crystal; symmetry; case; theory; remark; result; lab value
TiFeSn3; Cmce; -; PBE; -; largest spin moment on one atom 2.220 μB; -
NaCrSe2; R-3m; uniaxially strained by +0.75% along [1-100]; LDA; -; largest spin moment on one atom 3.322 μB; unstrained NaCrSe2 (R-3m): ordered moment = 2.36 μB (for Cr, powder neutron diffraction)
Na5V2O6; P-31m; -; PBE+U; -; largest spin moment on one atom 1.290 μB; -
Mg4LaNi; P-62m; -; PBE; -; largest spin moment on one atom 0.000 μB; -
HfVTi2O8; Cmm2; -; optB86b-vdW; -; largest spin moment on one atom 0.889 μB; -
iron indium sulfide; Fd-3m; ferromagnetic order; HSE03; -; largest spin moment on one atom 3.388 μB; -
MnTiO2Br2; Pmm2; in the MnZrO2Br2 lattice; rev-vdW-DF2; -; largest spin moment on one atom 4.246 μB; -
Fe5CdO8; I-4m2; -; r2SCAN; -; largest spin moment on one atom 4.080 μB; -
GdFe4Sb12; Im-3; -; PBE+U; -; largest spin moment on one atom 6.970 μB; -
La2TiFeO6; P4/mmm; under an applied pressure of 5 GPa; rVV10; doubtful; largest spin moment on one atom 0.204 μB; -
MnBi2Se2Te2; R3m; ε_biax = -1% in the (0001) plane; rev-vdW-DF2; -; "largest spin moment on one atom 4.188 μB; energy relative to the unstrained cell 1.434 meV/atom; mean in-plane stress, positive in tension -0.773 GPa"; -
rock-salt gadolinium bismuthide; -; ε_biax = +0.8% in the (111) plane; PBEsol; -; "largest spin moment on one atom 6.779 μB; energy relative to the unstrained cell 0.826 meV/atom; mean in-plane stress, positive in tension 0.633 GPa"; -
MnBi2Te4; R-3m; -; LDA; -; largest spin moment on one atom 4.178 μB; ordered moment = 4.04 μB (for Mn, 10 K, neutron powder diffraction)
LaBiFe2O6; R3; +2% biaxial strain in the (0001) plane; mBJ; -; largest spin moment on one atom 4.012 μB; -
europium titanate; Pm-3m; under an applied pressure of 12 GPa; SCAN; -; largest spin moment on one atom 6.539 μB; -
iron oxychloride; P2/c; uniaxially strained by -1% along [100]; rVV10; -; "largest spin moment on one atom 3.332 μB; energy relative to the unstrained cell 0.484 meV/atom; uniaxial stress, positive in tension -0.983 GPa"; -
Sb2Cr4O11; C2/m; -; r2SCAN; -; largest spin moment on one atom 2.260 μB; -
cobalt chloride; -; freestanding sheet, uniaxial strain of -1.5% parallel to the shortest primitive vector; PW91; -; "largest spin moment on one atom 2.510 μB; energy relative to the unstrained cell 0.789 meV/atom; uniaxial stress, positive in tension -0.467 N/m"; -
Mo2F5; C2/c; -; r2SCAN; not the ground state; largest spin moment on one atom 2.119 μB; -
MnP-type iron arsenide; -; ε_biax = +2.4% in the (010) plane; r2SCAN; -; largest spin moment on one atom 2.002 μB; unstrained FeAs (MnP type, Pnma): ordered moment = 0.51 μB (for Fe, double-helix order)
Li3Co4NbO8; C2/m; -; r2SCAN; -; largest spin moment on one atom 2.650 μB; -
Ba2HgFeS4; P4/mmm; ε_biax = +0.5% in the (110) plane; HSEsol; -; largest spin moment on one atom 3.276 μB; -
Tl2NiAsO4; P21; -; r2SCAN; -; largest spin moment on one atom 1.020 μB; -
SrVO3; Pm-3m; on the lattice of SrMoO3; HSE06; -; largest spin moment on one atom 0.951 μB; -